formula	symmetry	functional	spin moment of Fe [μB]	measured
FeSO4	Pnma	vdW-DF2	3.31	FeSO4 (CrVO4 type, Cmcm): ordered moment = 4.1 μB (for Fe)
filled skutterudite CaFe<sub>4</sub>Sb<sub>12</sub>	-	revPBE	0.65	-
Fe2TiO4	Imma	BLYP	3.23	Fe2TiO4 (phase not stated): ordered moment = 4.2 μB (for Fe, 4.2 K)
gamma′-Fe4N	Pm-3m	LDA	2.80	ordered moment = 2 μB (perovskite type, for Fe, Fe(f) site)
Fe1 P1 S3	C2/m	vdW-DF-cx	0.00	ordered moment = 4.52 μB (monoclinic layered, single crystal, for Fe, 2 K, single-crystal neutron diffraction)
BaFeSi4O10	P4/ncc	revTPSS	3.34	-
Al1 Fe3	Fm-3m	r²SCAN+D4	2.63	ordered moment = 2.14 μB (D03, for Fe, the other Fe site, not Fe1)
ferberite (FeWO<sub>4</sub>)	P2/c	PBE0	3.42	ordered moment = 4.75 μB (for Fe, 30 K, neutron powder diffraction)